compound, symmetry, case, method, remark, result, expt.
GaZr, "P-6m2, No. 187", lattice fixed to that of HfZr, PET-MAD-S 1.6 (machine-learned potential), -, lowest optical-branch frequency at the BZ center (negative for an imaginary mode) 82.06 1/cm, -
TiMo, Cmmm, -, r2SCAN meta-GGA, -, DOS near E_F (about ±0.2 eV) 1.144 states/eV per atom; Fermi-surface average of v_F 4.520 10⁵ m/s, -
WMo2CrN4, "P3m1, No. 156", -0.5% isotropic strain within the (0001) plane, LDA (VWN), doubtful, DOS near E_F (about ±0.2 eV) 0.493 states/eV per atom, -
palladium oxide, "P4_2/mmc, No. 131", lattice fixed to that of NiO, r2SCAN meta-GGA, -, DOS near E_F (about ±0.2 eV) 0.048 states/eV per atom, -
ordered Hf0.4Ti0.6O2, "R-3m, No. 166", -, RPBE, -, volume per atom 10 Å^3/atom, -
cobalt digermanide, "Cmmm, No. 65", -, DFT-LDA, -, volume per atom 14 Å^3/atom, -
Al2GeSiO7, Cm, -, optB88-vdW, -, calculated electronic band gap 3.8 eV, -
MnFe2Ni5, "C222, No. 21", +1% isotropic strain within the (001) plane, MACE-MPA-0 (machine-learned potential), -, volume per atom 12 Å^3/atom, -
Ti5CN4, "C2/m, No. 12", -, DFT-LDA, -, ΔE_f -2.0 eV atom⁻¹, -
ordered Ga0.5Al0.5P, "R3m, No. 160", -, r2SCAN+D3(BJ), -, static k value 11, -
Th2AlH4, I4/mcm, -, GGA-PBEsol, -, bulk modulus 105 GPa, -
BaCu2PCl, I4mm, -, GGA-PBE, -, volume per atom 25 Å^3/atom, -
NaLaRu2O6, P4/mmm, -, MS2, -, magnetic moment per atom 0.4 Bohr magnetons per atom, -
3R-molybdenum disulfide, "R3m, No. 160", -, GLLB-SC, -, average electron effective mass 0.67 m0, "MoS2 (P63/mmc): electron mass 0.85 m_e (approximate, electron-doped surface layer, density of order 1e13 cm-2, ARPES)"
Zr3Si3N8, "P-6, No. 174", lattice fixed to that of Ge3Si3N8, r2SCAN meta-GGA, doubtful, reciprocal of the direction-averaged inverse hole effective mass 0.760 m0, -
Ga2AlN3, "P3m1, No. 156", "33% unlike-species pairs, P3m1 ordering", r2SCAN+rVV10, doubtful: it includes the strain energy of another functional's geometry, ΔE_f -1.1 eV atom⁻¹, -
CuZnS2, "Pmc2_1, No. 26", -, rSCAN, doubtful: it includes the strain energy of another functional's geometry, ΔE_f -0.6 eV atom⁻¹, -
Si3Ge2Sn, "P3m1, No. 156", -, PET-MAD-S 1.6 (machine-learned potential), -, ΔE_f 0.1 eV atom⁻¹, -
CoAl3, "P4/mmm, No. 123", +0.8% isotropic strain within the (001) plane, MEAM (force field), -, lowest optical-branch frequency at the BZ center (negative for an imaginary mode) 127.7 1/cm, -
ordered Sc0.6In0.4N, "I4/mmm, No. 139", +1% isotropic strain within the (001) plane, HSE06 hybrid DFT, "doubtful: the k-points may have missed a band edge, or a crossing of bands", calculated electronic band gap 1.4 eV, -
LiSe2NbO7, "Cmcm, No. 63", -, DFT-LDA, doubtful, average electron effective mass 1.38 m0, -
MnFe2, C2/m, -, MACE-MPA-0 (machine-learned potential), -, ΔE_f 0.0 eV atom⁻¹, -
WCrGe2Si2, "Amm2, No. 38", "+2% biaxial strain parallel to (100), zero out-of-plane strain", GGA-PBE, doubtful, DOS near E_F (about ±0.2 eV) 0.213 states/eV per atom, -
zinc-blende cadmium telluride, -, P = 1 GPa, HSE06@PBE, -, calculated lowest direct band-gap energy E_dir 1.523 eV, "CdTe (zincblende, F-43m) at ambient pressure: band gap 1.49 eV (298 K, direct)"
MnFe6Pt, P4/mmm, -0.5% uniaxial strain along [110], GGA-PBEsol, -, calculated electronic band gap 0.0 eV, -
CdS, P63/mmc, +3% biaxial strain in the (11-20) plane, GGA-PBE, -, calculated electronic band gap 0.3 eV, "unstrained CdS (phase not stated): band gap 2.4 eV (direct, bulk)"
LaZn3Si2, "P6/mmm, No. 191", -, r2SCAN meta-GGA, doubtful: it includes the strain energy of another functional's geometry, ΔE_f -0.2 eV atom⁻¹, -
RbCaV3O9, "P-6c2, No. 188", -, r2SCAN meta-GGA, -, magnetic moment per atom 0.0 Bohr magnetons per atom, -
Sb2O4Se, "C2/m, No. 12", P = 6 GPa, PET-OMat-S (machine-learned potential), -, volume per atom 21 Å^3/atom, -
CaAl2Si2-type BaCd2As2, -, -, DFT-LDA, -, calculated electronic band gap 0.0 eV, "band gap 0.73 eV (powder, photoluminescence)"
TaMoSe2Te2, "P-6m2, No. 187", +2.4% isotropic strain within the (0001) plane, rev-vdW-DF2, -, DOS near E_F (about ±0.2 eV) 0.640 states/eV per atom; energy relative to the unstrained structure 8.417 meV per atom; average in-plane stress (σ_xx + σ_yy)/2 (tensile > 0) 2.940 GPa, -
Al3P2As, P3m1, -, r2SCAN meta-GGA, -, reciprocal of the direction-averaged inverse hole effective mass 0.335 m0; shear modulus (VRH average) 49.33 GPa; aggregate Young's modulus Y (VRH) 124.1 GPa; c11 160.6 GPa; c12 52.87 GPa, -